DFT results

crystal & space group & system & theory & remark & result & expt. \\
\hline
rutile-type NiF2 & - & -0.8% biaxial strain parallel to (001) & DFT (PBE) & doubtful & orientationally averaged effective hole mass (harmonic average) 5.620 mₑ & - \\
Nb4TiN5 & I4/mmm & +0.5% biaxial strain in the (100) plane & DFT (PBE) & - & electronic density of states near the Fermi level (within about 0.2 eV) 0.464 states/eV per atom; strain energy 0.878 meV atom⁻¹; average in-plane stress (tensile positive) 2.428 GPa & - \\
InBiSe2Te & - & nanosheet & revPBE & - & vacuum work function 5.5 eV & - \\
NiPt2Co & #47 & +3% biaxial strain parallel to (100) & DFT (PBEsol) & - & lattice parameter a 2.620 Å; lattice constant b 3.729 Å; unit cell dimension c 5.496 Å; crystal density 15.71 g/cm³; mean nearest-neighbour distance 2.620 Å; minimum first-shell distance around Ni 2.620 Å & - \\
Hg3Sb & #47 & - & PET-OMat-S (machine-learned potential) & - & Voigt–Reuss–Hill shear modulus 9.01 GPa; VRH Young's modulus 24.62 GPa; polycrystalline Poisson's ratio ν (Hill average) 0.366; longitudinal acoustic velocity (polycrystalline average) 2.010 km s⁻¹; polycrystalline shear wave velocity 0.923 km s⁻¹; elastic Debye temperature θD 101.5 K & - \\
ordered Zr0.2Ti0.8N & #166 & -0.8% biaxial strain parallel to (10-10) & LAK & - & electronic density of states near the Fermi level (within about 0.2 eV) 0.411 states/eV per atom; strain energy 2.086 meV atom⁻¹; average in-plane stress (tensile positive) -4.546 GPa & - \\
PtIrCs4F12 & #164 & - & DFT (PBE) & - & elastic constant C44 4.94 GPa; max. atomic spin moment ms 0.495 Bohr magnetons & - \\
RbLuS2 & R-3m & - & DFT (r2SCAN) & - & effective mass of electrons 0.51 mₑ & - \\
IrRu & #187 & constrained to the LiIr lattice & DFT (PBEsol) & doubtful & electronic density of states near the Fermi level (within about 0.2 eV) 0.913 states/eV per atom & - \\
ordered Ta0.2Nb0.8N & #38 & - & DFT (PBEsol) & - & electronic density of states near the Fermi level (within about 0.2 eV) 0.102 states/eV per atom & - \\
Co2Ni3Si10 & I4/mmm & - & DFT (PBEsol) & - & lattice parameter a 3.779 Å; unit cell dimension c 26.70 Å; crystal density 5.006 g/cm³; mean nearest-neighbour distance 2.292 Å; minimum first-shell distance around Co 2.273 Å; maximum distance from Co to its first-shell neighbors 2.325 Å & - \\
PbSb2O6 & P-31m & at 1.5 GPa & HSE06@PBE & - & computed bandgap energy 3.1 eV & PbSb2O6 (P-31m) at ambient pressure: band gap = 3.54 eV (powder, UV-vis diffuse reflectance) \\